{"formula": "CuO₁₀Si₄Sr", "sg": "P4/ncc", "xc": "r2SCAN meta-GGA", "remark": "without LO-TO splitting", "ω_max(Γ) [cm⁻¹]": 1291}
{"formula": "CdPtCl₆ (cadmium platinum chloride)", "sg": "P3̄1c", "xc": "r2SCAN+rVV10", "remark": "without LO-TO splitting", "ω_max(Γ) [cm⁻¹]": 339}
{"formula": "1T-S₂V", "xc": "r2SCAN+rVV10", "remark": "has imaginary modes; without LO-TO splitting", "ω_max(Γ) [cm⁻¹]": 393, "expt.": "highest zone-centre phonon = 390 cm⁻¹ (powder, 5 K, far-infrared absorption in a CsI pellet)"}
{"formula": "Cu₂VO₅ (copper vanadium oxide)", "sg": "Pnnm", "xc": "r2SCAN meta-GGA", "remark": "has imaginary modes; without LO-TO splitting", "ω_max(Γ) [cm⁻¹]": 905}
{"formula": "Pd3Cu", "sg": "Pm-3m", "xc": "r2SCAN meta-GGA", "remark": "without LO-TO splitting", "ω_max(Γ) [cm⁻¹]": 229}
{"formula": "ClF₄Fr", "sg": "C2/c", "xc": "r2SCAN meta-GGA", "remark": "without LO-TO splitting", "ω_max(Γ) [cm⁻¹]": 565}
{"formula": "CaCu3Fe2Sb2O12", "sg": "Pn-3", "xc": "r2SCAN+U", "remark": "without LO-TO splitting", "ω_max(Γ) [cm⁻¹]": 705}
{"formula": "InVSbF6", "sg": "P3", "xc": "r2SCAN+U+rVV10", "remark": "without LO-TO splitting", "ω_max(Γ) [cm⁻¹]": 465}
{"formula": "C₆H₈KN₅O₂", "sg": "C2/c", "xc": "r2SCAN+rVV10", "remark": "without LO-TO splitting", "ω_max(Γ) [cm⁻¹]": 3381}
{"formula": "TlErSe₂ (thallium erbium selenide)", "sg": "R3̄m", "xc": "r2SCAN+rVV10", "remark": "without LO-TO splitting", "ω_max(Γ) [cm⁻¹]": 169}
{"formula": "K2VO2(PO4)", "sg": "P21/c", "xc": "r2SCAN meta-GGA", "remark": "without LO-TO splitting", "ω_max(Γ) [cm⁻¹]": 1201}
{"formula": "Cs₂VF₄ (cesium vanadium fluoride)", "sg": "I4/mmm", "xc": "r2SCAN+U", "remark": "without LO-TO splitting", "ω_max(Γ) [cm⁻¹]": 390}
{"formula": "Gd2TiO5", "sg": "Pnma", "xc": "r2SCAN meta-GGA", "remark": "without LO-TO splitting", "ω_max(Γ) [cm⁻¹]": 852}
{"formula": "CaMnO₇P₂", "sg": "P1̄", "xc": "r2SCAN+U", "remark": "without LO-TO splitting", "ω_max(Γ) [cm⁻¹]": 1171}
{"formula": "Ba3SmRu2O9", "sg": "P63/mmc", "xc": "r2SCAN meta-GGA", "remark": "has imaginary modes; without LO-TO splitting", "ω_max(Γ) [cm⁻¹]": 797}
{"formula": "CaN₈Si₆", "sg": "Imm2", "xc": "r2SCAN meta-GGA", "remark": "without LO-TO splitting", "ω_max(Γ) [cm⁻¹]": 1106}